{"compound": "NiRhTi2", "space_group": "P4/mmm", "method": "MACE-MPA-0 (machine-learned potential)", "volume [Å³/atom]": 14.3}
{"compound": "zinc-blende AlP", "space_group": "F-43m", "system": "-1.6% biaxial strain in the (110) plane", "method": "GFN1-xTB (tight binding)", "volume [Å³/atom]": 21.0}
{"compound": "zinc-blende GaP", "method": "GGA-PBEsol", "volume [Å³/atom]": 20.1, "expt.": "volume 20.24 Å³/atom (diffraction)"}
{"compound": "wurtzite BN", "system": "at 5 gigapascals", "method": "GFN1-xTB (tight binding)", "volume [Å³/atom]": 5.8, "expt.": "BN (F-43m) at ambient pressure: volume 5.91 Å³/atom (diffraction)"}
{"compound": "C4Ta3Zr", "space_group": "Pmmm", "method": "PET-MAD-S 1.6 (machine-learned potential)", "volume [Å³/atom]": 11.6}
{"compound": "chalcopyrite AlCuS2", "space_group": "I-42d", "method": "PET-OMAD-S (machine-learned potential)", "volume [Å³/atom]": 18.0, "expt.": "volume 18.57 Å³/atom (diffraction)"}
{"compound": "fluorite-type CoSi2", "method": "GGA-PBEsol", "volume [Å³/atom]": 12.5, "expt.": "volume 12.87 Å³/atom (diffraction)"}
{"compound": "AlCNZr", "space_group": "R3m", "method": "MACE-MPA-0 (machine-learned potential)", "volume [Å³/atom]": 11.1}
{"compound": "BaAuAs", "space_group": "P63/mmc", "method": "LDA", "volume [Å³/atom]": 26.0}
{"compound": "zinc-blende GaAs", "space_group": "F-43m", "system": "+3% biaxial strain in the (001) plane", "method": "GFN1-xTB (tight binding)", "volume [Å³/atom]": 24.7, "expt.": "unstrained GaAs (F-43m): volume 22.59 Å³/atom (diffraction)"}
{"compound": "hexagonal B2Mg", "system": "at 10 gigapascals", "method": "WC", "volume [Å³/atom]": 9.1, "expt.": "B2Mg (P6/mmm) at ambient pressure: volume 9.68 Å³/atom (diffraction)"}
{"compound": "Y2ScAlN4", "space_group": "R-3m", "method": "GGA-PBEsol", "volume [Å³/atom]": 12.0}